Ti5SiSb2 (space group I4/mcm), (001) surface
functional: r2SCAN
surface energy: 1.60 J/m²

Mo3 Zr1 (space group Pm-3n, #223)
functional: r2SCAN
magnetic moment: 0.00 Bohr magnetons per atom

AlIn3As4 on AlGaSb2 at −0.5% strain, cation first
functional: VASP (LAK)
remark: positive if it keeps its carrier in the second material
VBO: 0.530 eV
CBM offset: -0.413 eV

Ag1 Cu1 S1 (space group Cmcm, #63)
functional: r2SCAN
theoretical density: 6.14 g/cm^3
energy above the lowest-energy combination of other phases: 17 meV/atom
cohesive energy E_c: 3.42 eV/atom
measured: density = 6.26 g/cm³ (stromeyerite)

Eu1 Ga3 Ni2 (space group Cmcm, #63)
functional: r2SCAN
average volume per atom: 16.4 Å3/atom

tetragonal CsPb2Cl5
functional: r2SCAN
average volume per atom: 31.2 Å3/atom
measured: volume = 30.19 Å³/atom (223 K, diffraction)

GaP (dopant: Cd, dopant density: 1×10¹⁵/cm³, applied strain: +0.39%)
functional: VASP (PBEsol)
BE: 60.5 meV
root mean square (RMS) radius: 1.99 nm
carrier freeze-out temperature: 102 K

Ag1 In1 Te2 (space group I-42d, #122)
functional: r2SCAN
average volume per atom: 34.1 Å3/atom
measured: volume = 33.02 Å³/atom (diffraction)